First-principles data

Within SCAN, double perovskite Ba<sub>2</sub>LuSbO<sub>6</sub> is found to have a calculated band gap E<sub>g</sub> of 4.20 eV. Within r2SCAN+rVV10, Pb3GeSe8 (space group P2/m) is found to have a density of states within about 0.4 eV of the Fermi energy of 0.449 states/eV per atom and a maximum phonon frequency at Γ (simulation cell) of 174.2 1/cm. Within r2SCAN meta-GGA, In3AlP2As2 (space group Pmm2) is found to have an atomic volume of 25.6 A^3/atom. Ba<sub>2</sub>SnPbO<sub>6</sub> (space group C2/m, monoclinic) ([100] axis strained uniaxially by -2%) was studied in MACE-MPA-0 (machine-learned potential), where its minimum optical phonon frequency ω<sub>min</sub> at the Γ point (imaginary modes negative) equals 33.68 1/cm. Within PBEsol+DMFT, L12 Fe3Pt (space group Pm-3m) (+1.5% biaxial strain in the (111) plane) is found to have a largest lasting magnetic moment of any d shell in the paramagnetic regime of 2.285 μ_B and a maximum short-time (τ = 0) d-shell moment of 2.647 μ_B. YCo2P2 (space group I4/mmm) (-2.4% biaxial strain in the (100) plane) was studied in vdW-DF-cx, where its net spin moment equals 0.25 μB per atom. Within DD-RSH-CAM, SnSSe (space group P3m1, trigonal) is found to have a calculated band gap E<sub>g</sub> of 1.56 eV. Experiment gives SnSSe (alloy, P-3m1) a band gap of 1.59 eV (nanostructure, diffuse reflectance). Within r2SCAN meta-GGA, Ag<sub>3</sub>Tl<sub>3</sub>Te<sub>4</sub>Se<sub>2</sub> (space group C2/m, monoclinic) is found to have a mean separation ⟨d⟩ between selenium and its 6 closest neighbors of 2.920 Å and a mean separation ⟨d⟩ between tellurium and its 6 closest neighbors of 3.040 Å. Within HISS, Hg4S3Te (space group Pmn21) is found to have an atomic volume of 27.5 A^3/atom. Within WC, B20 RuGe is found to have a minimum optical phonon frequency ω<sub>min</sub> at the Γ point (imaginary modes negative) of 114.0 1/cm. Within r2SCAN meta-GGA, BaSrMgP2 (space group Cm) is found to have a mean separation ⟨d⟩ between barium and its 7 closest neighbors of 3.332 Å and a mean separation ⟨d⟩ between strontium and its 7 closest neighbors of 3.254 Å. Ga<sub>2</sub>Te<sub>5</sub> (space group I4/m, tetragonal) ([001] axis strained uniaxially by +1.2%) was studied in r2SCAN meta-GGA, where its strain energy equals 0.864 meV/atom and its axial stress under uniaxial loading (tensile positive) equals 0.706 GPa. RbAgHfF<sub>6</sub> (space group P312, trigonal) (same cell size and shape as KAgHfF<sub>6</sub>) was studied in r2SCAN meta-GGA, where its avg. NN distance r<sub>NN</sub> equals 2.129 Å and its ⟨d⟩ from the Rb site to its 6 NNs equals 2.724 Å. Within SevenNet-0 (machine-learned potential), ordered GaP<sub>0.6</sub>Sb<sub>0.4</sub> (space group R3m, rhombohedral) ([11-20] axis strained uniaxially by +0.8%) is found to have a minimum optical phonon frequency ω<sub>min</sub> at the Γ point (imaginary modes negative) of 27.08 1/cm. BaCuScSe3 (space group P21/m) was studied in HSE06 hybrid DFT, where its calculated min. direct gap equals 1.236 eV. ordered Ga<sub>0.5</sub>Al<sub>0.5</sub>As<sub>0.25</sub>Sb<sub>0.75</sub> (space group P3m1, trigonal) (biaxially strained by +2% in the (11-20) plane, cell otherwise fixed) was studied in r2SCAN meta-GGA, where its density of states within about 0.2 eV of the Fermi energy equals 0.025 states/eV per atom, its strain energy equals 9.364 meV/atom and its half-trace of the in-plane stress tensor (compression negative) equals 2.593 GPa.